| Compound | Space group | Case | Method | Calculated energy band gap [eV] | experiment |
|---|---|---|---|---|---|
| Ga2VO4 | Imma | - | r²SCANh | 0.35 | - |
| Sn2Te3 | Pnma, No. 62 | - | vdW-DF3-opt2 | 0.00 | - |
| CuGa5O8 | F-43m, No. 216 | - | HSE06 hybrid DFT | 0.34 | - |
| ordered Ge0.5Si0.5S2 | P2_1/c, No. 14 | - | HSE06 hybrid DFT | 3.44 | - |
| AlTaO4 | C2/m | - | HSE06 hybrid DFT | 5.81 | - |
| CaAl2Si2-type BaMg2As2 | - | - | HSE06 hybrid DFT | 1.66 | - |
| Zn2TaN3 | Cmc2_1, No. 36 | - | HSE06+D3 | 3.58 | Zn2TaN3 (alloy, P63mc): band gap = 2.4 eV (film, UV-Vis absorption) |
| AgAlSeS | Cc, No. 9 | start: r²SCAN | GW (G₀W₀@r²SCAN) | 2.99 | - |